Simulation summary

Task: estimate the GGA-PBEsol result for orthorhombic RuFe in Cmmm.
Answer: E_f 0.31 eV/atom

Task: estimate the GGA-PBE result for MgGeO3 in I4/mcm (at 10 GPa).
Answer: lattice parameter a 5.083 angstrom, cell length c 7.309 angstrom, mass density 5.098 g/cc, mean distance to the closest neighbouring atom 1.925 angstrom, minimum first-shell coordination distance d_min of Mg 2.201 angstrom and longest Mg–neighbour distance in the first coordination sphere 2.201 angstrom
Measurements on MgGeO3 (ilmenite, R-3) at ambient pressure find a density of 4.97 g/cm³.

Q: What does DFT-LDA give for BaLaTi2O6 in Fm-3m?
A: The ν_VRH is 0.270, the aggregate compressional wave velocity V_P is 7.397 km/s, the v_t (polycrystal) is 4.151 km/s and the θ_D^el is 602.6 K.

Q: What does GGA-PBE give for WHfO4 in P2/c?
A: The E_f is -2.56 eV/atom.

Task: estimate the AM05 result for monoclinic Mg2TiSiO6 in Cm.
Answer: volume per atom 11.0 Å³/atom

Q: What does PET-OMat-S (machine-learned potential) give for tetragonal RuRh4Al5 in P4/m?
A: The G_Hill is 113.5 GPa, the VRH-averaged elastic modulus E is 284.7 GPa, the second-order elastic constant C11 is 345.6 GPa, the second-order elastic constant C12 is 119.7 GPa, the second-order elastic constant C13 is 114.9 GPa and the second-order elastic constant C33 is 347.9 GPa.

Q: What does GGA-PBEsol give for YBa2Cu3O7 in Pmmm (-4.5% biaxial strain in the (010) plane, other dimensions held)?
A: The mean distance to the closest neighbouring atom is 2.017 angstrom, the minimum first-shell coordination distance d_min of Y is 2.292 angstrom and the longest Y–neighbour distance in the first coordination sphere is 2.341 angstrom.

Task: estimate the r²SCAN+D3(BJ)-ATM result for monoclinic Mg2CdZnTe4 in Cm (remark: doubtful: it includes the strain energy of another functional's geometry).
Answer: E_rel (reference: Pm ordering, 46% unlike pairs) -0.641 meV/atom

Q: What does DFT-LDA give for trigonal KAlMo2O8 in P-3m1 (under biaxial strain of +1.2% in the (0001) plane)?
A: The calculated E_gap is 3.79 eV.

Q: What does GGA-PBEsol give for high quartz (SiO2) (-3.6% biaxial strain parallel to (11-20), zero out-of-plane strain)?
A: The mean distance to the closest neighbouring atom is 1.589 angstrom, the minimum first-shell coordination distance d_min of O is 1.588 angstrom and the longest O–neighbour distance in the first coordination sphere is 1.593 angstrom.

Task: estimate the EAM (force field) result for orthorhombic Fe3Pt4Ni5 in Amm2.
Answer: volume per atom 12.0 Å³/atom

Task: estimate the DFT-LDA result for TiO2 in Fd-3m.
Answer: calculated minimum direct energy gap 3.129 eV
Experimentally, TiO2 (anatase, I41/amd) has a smallest direct gap of 3.5 eV.

Task: estimate the GGA-PBE result for orthorhombic CdHgZnTe3 in Imm2.
Answer: electron effective mass m* 0.04 m_e

Task: estimate the MACE-MPA-0 (machine-learned potential) result for trigonal CrTiZrN3 in P3m1.
Answer: volume per atom 10.0 Å³/atom

Task: estimate the GGA-PBE result for tetragonal HfZrN2 in P4/nmm (under biaxial strain of -2% in the (001) plane).
Answer: volume per atom 11.5 Å³/atom

Task: estimate the r²SCAN result for tetragonal LiO in P4_2/mmc.
Answer: calculated E_gap 0.00 eV
Experiment gives LiO (P63/mmc) an optical gap of 3.0 eV (powder, 295 K, UV/Vis diffuse reflectance).

Task: estimate the r²SCAN result for monoclinic In6As5Sb in Pm (+3% shear, axes [010] and [100]) (remark: doubtful: the k-mesh, or the interpolation on it, may be too coarse).
Answer: mean distance to the closest neighbouring atom 2.655 angstrom, minimum first-shell coordination distance d_min of In 2.628 angstrom and longest In–neighbour distance in the first coordination sphere 2.806 angstrom

Task: estimate the DFT-LDA result for Ba2TiRuO6 in P4/mmm.
Answer: DOS within ~0.2 eV of E_F 0.424 states/eV per atom

Q: What does GGA-PBE give for orthorhombic Cu6SnGe in Pmm2 (uniaxially strained by +1% along [001])?
A: The longest Cu–neighbour distance in the first coordination sphere is 2.931 angstrom and the average lateral strain is -0.386 %.

Task: estimate the GGA-PBE result for monoclinic BaNi2As2 in C2/m.
Answer: calculated E_gap 0.00 eV
As measured, it has a band gap of 0 eV (a metal, no gap).

Task: estimate the PET-OMAD-S (machine-learned potential) result for Sn2Si3C5 in R3m.
Answer: E_f 0.30 eV/atom

Task: estimate the GGA-PBEsol result for monoclinic Sc2GaAlO6 in Cm (under uniaxial strain of -1.5% in the [100] direction, other dimensions fixed).
Answer: electron effective mass m* 0.50 m_e

Task: estimate the GGA-PBE result for filled skutterudite TbFe4P12.
Answer: E_f -0.62 eV/atom

Q: What does HSEsol give for trigonal GaAl2N3 in P-3m1?
A: The calculated minimum direct energy gap is 3.990 eV.
As measured, GaAl2N3 (alloy, P63mc) has a band gap of 4.87 eV (film, optical transmittance and reflectance).

Q: What does GGA-PBEsol give for monoclinic LaY3O6 in Cm?
A: The m_h* (harmonic average over directions) is 1.028 m_e.

Q: What does TPSS give for SrZrFe4 in F-43m (spins ferromagnetic)?
A: The net magnetization is 1.24 μB/atom.

Task: estimate the GGA-PBE result for trigonal PbHgSeTe in P3m1.
Answer: mass density 6.506 g/cc, mean distance to the closest neighbouring atom 2.841 angstrom, lattice parameter a 4.736 angstrom, cell length c 8.073 angstrom and average nearest-neighbor distance at the 4-coordinate Pb site 3.037 angstrom

Task: estimate the r²SCAN result for rhombohedral Y6ScGaN8 in R-3m.
Answer: E_f -1.76 eV/atom

Task: estimate the GGA-PBEsol result for MnZrO3 in R-3 (-0.8% uniaxial strain along [1-100]) (remark: doubtful).
Answer: m_h* (harmonic average over directions) 4.989 m_e

Q: What does PET-MAD-S 1.6 (machine-learned potential) give for tetragonal SrHfCu2Sb4 in P4mm (P = 6 GPa)?
A: The volume per atom is 21.3 Å³/atom.

Task: estimate the PBE+D3 result for a sheet of BiSb5Se9.
Answer: E_vac − E_CBM 5.00 eV

Q: What does HSE06@PBE give for rhombohedral KLi6BiO6 in R-3m (uniaxially strained by +0.5% along [1-100])?
A: The calculated minimum direct energy gap is 3.021 eV.